At the r²SCAN level, Zr$_{2}$MoGe$_{2}$ [P4/mbm] (cell parameters taken from Ti$_{2}$MoGe$_{2}$) shows a density of states within about 0.2 eV of the Fermi energy of 0.256 states/eV per atom, a G$_{Hill}$ of 149.0 GPa, a Young's modulus (Voigt–Reuss–Hill average) of 378.7 GPa, a C$_{11}$ of 445.9 GPa, a C$_{12}$ of 201.5 GPa and a C$_{13}$ of 197.7 GPa.
At the BEEF-vdW level, CaCrF6 [R-3] shows a highest spin moment of any atom of 1.908 μ_B.
At the GW (G0W0 from PBEsol) level, 2H delafossite CuAlO$_{2}$ (uniaxially strained by +1.6% along [11$\bar{2}$0]) shows a computed lowest direct band-gap energy E$_{dir}$ of 3.165 eV.
At the vdW-DF3-opt2 level, C$_{4}$H$_{10}$N$_{2}$S$_{4}$ [P2$_{1}$/c] (under 8 GPa) (remark: without LO-TO splitting) shows a highest-frequency Γ mode without LO–TO splitting of 3300 1/cm.
At the r²SCAN level, In$_{2}$SnSe [Pmn2$_{1}$] shows a density of states within about 0.2 eV of the Fermi energy of 0.096 states/eV per atom.
At the vdW-DF3-opt2 level, ScZr4TiSi4 [P4/m] shows a density of states within about 0.2 eV of the Fermi energy of 0.987 states/eV per atom.
According to r2SCAN+D3(BJ), C$_{4}$H$_{8}$N$_{10}$O$_{8}$ [P$\bar{1}$] (under 3 GPa) has a cell parameter a of 5.618 angstrom, a cell parameter along the b axis of 6.999 angstrom, a unit-cell edge length c of 7.620 angstrom, a theoretical density of 2.119 g/cc, a mean distance to the closest neighbouring atom of 1.195 angstrom and a shortest O–X distance (X in the first shell) of 1.221 angstrom. Experiment gives C4H8N10O8 (P-1) a = 5.769, b = 7.321, c = 8.406 Å (single crystal, 296 K, single-crystal X-ray diffraction, on the paper's own axes).
At the rev-vdW-DF2 level, Mn$_{2}$Fe$_{5}$Co$_{3}$ [P2/m] (remark: doubtful) shows a magnetic moment per atom of 0.60 μB/atom.
At the HSE06+BSE level, geikielite (MgTiO$_{3}$) [R$\bar{3}$] (uniaxially strained by -4.5% along [0001]) shows a ground-state direct-exciton binding energy of 0.921 eV, a lowest bright exciton energy of 4.466 eV and a refractive index at 589 nm including excitonic effects of 2.246. Experimentally, unstrained MgTiO3 (geikielite (hexagonal), R-3) has a refractive index of 2.19 (mean index).
According to r²SCAN, Sc6CrIr5 [Immm] (at 6 GPa) has an atomic volume of 16.4 Å^3/atom.
At the rVV10 level, Br [C2/m] (under 2 GPa) shows an atomic volume of 29.0 Å^3/atom. When Br (Cmce) at ambient pressure is measured, the volume is 31.89 Å³/atom (5 K, diffraction).
According to HSEsol, AuCu$_{7}$ [Fm$\bar{3}$m] has a density of states within about 0.2 eV of the Fermi energy of 0.232 states/eV per atom.
At the r²SCAN level, Al$_{6}$Si$_{5}$ [R$\bar{3}$c] (under 20 GPa) shows a computed band gap E$_{g}$ of 0.41 eV.
At the HSE12s level, SrAgPb [P$\bar{6}$2m] shows a computed band gap E$_{g}$ of 0.00 eV.
According to GGA-PBEsol, CoPt$_{4}$Ge$_{3}$ [I4/mmm] (cell parameters taken from CoPt$_{4}$Cu$_{3}$) has a density of states within about 0.4 eV of the Fermi energy of 0.752 states/eV per atom and a highest spin moment of any atom of 0.963 μ_B.
According to GGA-PBEsol, γ-MnS [P6$_{3}$mc] (remark: not the ground state) has a cell parameter a of 3.936 angstrom, a unit-cell edge length c of 6.337 angstrom, a theoretical density of 3.398 g/cc, a mean distance to the closest neighbouring atom of 2.397 angstrom, a shortest S–X distance (X in the first shell) of 2.397 angstrom and a distance from sulfur to the furthest atom in its first coordination sphere of 2.405 angstrom. In the lab, MnS (P63mc) shows a = 3.976, c = 6.432 Å (wurtzite, red form) and a density of 3.248 g/cm³ (wurtzite).
At the r²SCAN level, MoSi4C5 [R3m] (+0.5% biaxial strain in the (0001) plane) shows a relative change in the (0001) interplanar spacing of -0.122 %.
According to optB88-vdW, PdTe [Fm$\bar{3}$m] (under biaxial strain of +1% in the (001) plane) has a lowest zone-center optical phonon frequency (negative if imaginary) of 121.3 1/cm.
At the optB86b-vdW level, delafossite PdCoO2 [R-3m] (+1.5% shear strain between [1-100] and [0001]) shows a density of states within about 0.2 eV of the Fermi energy of 0.167 states/eV per atom and a mean Fermi velocity ⟨v$_{F}$⟩ of 5.119 10⁵ m/s.
According to HSE06, La$_{4}$PTe$_{3}$ [I4/mmm] has a density of states within about 0.2 eV of the Fermi energy of 0.409 states/eV per atom.
According to BEEF-vdW, PdCo3Ni3 [R3m] (remark: doubtful: it includes the strain energy of another functional's geometry) has an E$_{f}$ of 0.08 eV atom⁻¹.
According to PBEsol+DMFT, antiperovskite Co$_{4}$N (uniaxially strained by +2% along [001]) has a maximum PM-phase persistent d-shell moment of 1.711 μ_B and an instantaneous d-shell moment (maximum over sites) of 1.911 μ_B.
At the r²SCAN level, PdPbF$_{6}$ [R$\bar{3}$m] shows a lowest zone-center optical phonon frequency (negative if imaginary) of -68.98 1/cm.
According to r2SCAN+D3(BJ), C$_{4}$H$_{5}$N$_{3}$O$_{2}$ [P1] (under 6 GPa) has a hole eff. mass (directional harmonic avg.) of 1.433 m0.
At the r²SCAN level, BiNbO4 [C2/c] (-0.75% biaxial strain in the (010) plane) shows an atomic volume of 13.1 Å^3/atom. In the lab, unstrained BiNbO4 (P-1) shows a volume of 13.55 Å³/atom (diffraction).
According to AM05, BaSrMg$_{5}$Cu$_{5}$ [Pmmm] has a density of states within about 0.4 eV of the Fermi energy of 0.515 states/eV per atom.
At the HSE06 level, moncheite (PtTe$_{2}$) (under biaxial strain of -2% in the (0001) plane) shows a computed band gap E$_{g}$ of 0.00 eV. Measurements on PtTe2 (1T monolayer, P-3m1) find a band gap of 0.51 eV (monolayer, film, scanning tunneling spectroscopy).
According to EAM (force field), Ti2Ag5 [R-3m] has a bulk modulus of 99 GPa.
According to HSE06, Li$_{2}$Al$_{2}$GeO$_{6}$ [C2/m] has a computed lowest direct band-gap energy E$_{dir}$ of 6.999 eV.
At the SCAN+rVV10 level, C$_{5}$OsSe$_{5}$ [C2/c] shows a computed lowest direct band-gap energy E$_{dir}$ of 1.407 eV.
According to HSE06+D3, thiourea (CH$_{4}$N$_{2}$S) phase VI (under 4 GPa) has a computed band gap E$_{g}$ of 4.13 eV.
According to mBEEF, Cd$_{7}$S$_{3}$Te$_{4}$ [R3m] (remark: doubtful: it includes the strain energy of another functional's geometry) has an E$_{f}$ of -0.59 eV atom⁻¹.